Computed values

| formula | symmetry | system | observed | method | theoretical energy gap [eV] |
|---|---|---|---|---|---|
| MoN₃Ta₂ | R32 | under uniaxial strain of +1% in the [0001] direction | - | r2SCAN+SOC | 0.00 |
| 1T-platinum ditelluride | - | under uniaxial strain of +1% in the [112̄0] direction | PtTe2 (layered 1T, P-3m1): band gap 0.5 eV (monolayer, scanning tunneling spectroscopy) | HSE06 | 0.00 |